Crystal & Space group & Theory & Result & expt. \\
\hline
double perovskite Sr$_2$NiUO$_6$ & - & Boltzmann equation in the hybrid HSE06 & κ$_C$/(κ$_P$ + κ$_C$) at 300 K (phonon BTE, HSE06) 14.88 %; mean fractional phonon linewidth ⟨Γ/ω⟩ at T = 300 K from HSE06 3.4 % & - \\
rutile GeO$_2$ & P4$_2$/mnm, No. 136 & Boltzmann equation in the hybrid HSE06 & κ$_C$/(κ$_P$ + κ$_C$) at 300 K (phonon BTE, HSE06) 1.00 %; κ$_L$,max/κ$_L$,min at 300 K (HSE06, BTE) 1.64; κ$_L$ along the lowest-κ direction at 300 K (HSE06, BTE) 38.29 W/m-K; average phonon linewidth-to-frequency ratio at 300 K from the Boltzmann transport equation with HSE06 0.90 %; average lattice thermal conductivity at 300 K (HSE06) 46.5 W/m-K & GeO2 (P42/mnm): thermal conductivity 52.9 W/(m K) (film, 1100 nm, along c, 300 K, time-domain thermoreflectance) \\
monoclinic Y$_2$O$_3$ & - & Boltzmann equation in the hybrid HSE06 & κ$_C$/(κ$_P$ + κ$_C$) at 300 K (phonon BTE, HSE06) 13.28 %; κ$_L$,max/κ$_L$,min at 300 K (HSE06, BTE) 1.34; κ$_L$ along the lowest-κ direction at 300 K (HSE06, BTE) 3.93 W/m-K; mean fractional phonon linewidth ⟨Γ/ω⟩ at T = 300 K from HSE06 3.7 %; HSE06-BTE ⟨κ$_l$⟩ at 300 K 4.52 W/m-K & Y2O3 (cubic, Ia-3): thermal conductivity 14 W/(m K) (polycrystal, 300 K) \\
CuPt-ordered GaAlAs$_2$ & - & Boltzmann equation in the hybrid HSE06 & κ$_C$/(κ$_P$ + κ$_C$) at 300 K (phonon BTE, HSE06) 0.00 %; κ$_L$,max/κ$_L$,min at 300 K (HSE06, BTE) 1.18; κ$_L$ along the lowest-κ direction at 300 K (HSE06, BTE) 39.24 W/m-K; average phonon linewidth-to-frequency ratio at 300 K from the Boltzmann transport equation with HSE06 0.30 %; average lattice thermal conductivity at 300 K (HSE06) 44.0 W/m-K & Al0.5Ga0.5As (alloy, F-43m): thermal conductivity 11 W/(m K) (alloy) \\
Fe1 Nb1 O4 & C2/m, No. 12 & Boltzmann equation in the hybrid HSE06 & κ$_C$/(κ$_P$ + κ$_C$) at 300 K (phonon BTE, HSE06) 6.29 %; average phonon linewidth-to-frequency ratio at 300 K from the Boltzmann transport equation with HSE06 2.44 % & - \\
As1 O3 Sc1 & R3m, No. 160 & Boltzmann equation in the hybrid HSE06 & κ$_C$/(κ$_P$ + κ$_C$) at 300 K (phonon BTE, HSE06) 1.03 %; κ$_L$,max/κ$_L$,min at 300 K (HSE06, BTE) 1.44; κ$_L$ along the lowest-κ direction at 300 K (HSE06, BTE) 9.69 W/m-K; average phonon linewidth-to-frequency ratio at 300 K from the Boltzmann transport equation with HSE06 1.91 %; average lattice thermal conductivity at 300 K (HSE06) 12.51 W/m-K & - \\
Mg3 O8 V2 & Cmce, No. 64 & Boltzmann equation in the hybrid HSE06 & κ$_C$/(κ$_P$ + κ$_C$) at 300 K (phonon BTE, HSE06) 8.44 %; κ$_L$,max/κ$_L$,min at 300 K (HSE06, BTE) 1.21; κ$_L$ along the lowest-κ direction at 300 K (HSE06, BTE) 7.19 W/m-K; average phonon linewidth-to-frequency ratio at 300 K from the Boltzmann transport equation with HSE06 1.70 %; average lattice thermal conductivity at 300 K (HSE06) 7.74 W/m-K & - \\
Ni2SiO4 & Fd-3m & Boltzmann equation in the hybrid HSE06 & κ$_C$/(κ$_P$ + κ$_C$) at 300 K (phonon BTE, HSE06) 1.62 %; average phonon linewidth-to-frequency ratio at 300 K from the Boltzmann transport equation with HSE06 1.00 % & - \\
pyrite-type MgSe$_2$ & - & Boltzmann equation in the hybrid HSE06 & κ$_C$/(κ$_P$ + κ$_C$) at 300 K (phonon BTE, HSE06) 2.40 %; κ$_L$,max/κ$_L$,min at 300 K (HSE06, BTE) 1.00; κ$_L$ along the lowest-κ direction at 300 K (HSE06, BTE) 6.40 W/m-K; mean fractional phonon linewidth ⟨Γ/ω⟩ at T = 300 K from HSE06 1.3 %; HSE06-BTE ⟨κ$_l$⟩ at 300 K 6.40 W/m-K & - \\
LiNbO3-type ZnSnO$_3$ & R3c, No. 161 & Boltzmann equation in the hybrid HSE06 & κ$_C$/(κ$_P$ + κ$_C$) at 300 K (phonon BTE, HSE06) 5.52 %; κ$_L$,max/κ$_L$,min at 300 K (HSE06, BTE) 1.13; smallest eigenvalue of the HSE06 κ$_l$ tensor at 300 K 7.37 W/m-K; average phonon linewidth-to-frequency ratio at 300 K from the Boltzmann transport equation with HSE06 2.43 %; HSE06-BTE ⟨κ$_l$⟩ at 300 K 7.69 W/m-K & - \\
InGeO3 & P-31m & Boltzmann equation in the hybrid HSE06 & κ$_C$/(κ$_P$ + κ$_C$) at 300 K (phonon BTE, HSE06) 1.00 %; κ$_L$,max/κ$_L$,min at 300 K (HSE06, BTE) 1.29; κ$_L$ along the lowest-κ direction at 300 K (HSE06, BTE) 17.05 W/m-K; average phonon linewidth-to-frequency ratio at 300 K from the Boltzmann transport equation with HSE06 1.20 %; average lattice thermal conductivity at 300 K (HSE06) 20.4 W/m-K & - \\
ZnIn2SnO6 & R3 & Boltzmann equation in the hybrid HSE06 & κ$_C$/(κ$_P$ + κ$_C$) at 300 K (phonon BTE, HSE06) 5.16 %; κ$_L$,max/κ$_L$,min at 300 K (HSE06, BTE) 1.09; smallest eigenvalue of the HSE06 κ$_l$ tensor at 300 K 5.94 W/m-K; average phonon linewidth-to-frequency ratio at 300 K from the Boltzmann transport equation with HSE06 2.22 %; HSE06-BTE ⟨κ$_l$⟩ at 300 K 6.31 W/m-K & - \\